{"formula": "orthorhombic CoPtB2", "sg": "Amm2", "case": "lattice fixed to that of CoNiB2", "xc": "r2SCAN meta-GGA", "computed Eg [eV]": 0.00}
{"formula": "orthorhombic tin monosulfide", "sg": "Cmc2_1", "case": "external pressure of 4 GPa", "xc": "PBE0", "computed Eg [eV]": 1.24, "measured": "SnS (Pnma) at ambient pressure: band gap 1.06 eV (single crystal, XPS and inverse photoemission)"}
{"formula": "orthorhombic YFeAl2", "sg": "Cmcm", "xc": "r2SCAN meta-GGA", "computed Eg [eV]": 0.00}
{"formula": "monoclinic CsHF", "sg": "C2/m", "case": "-0.75% [100] uniaxial strain", "xc": "DFT-LDA", "remark": "doubtful: it relaxed to a cell whose proportions differ from the given one's by over 8%", "computed Eg [eV]": 5.63}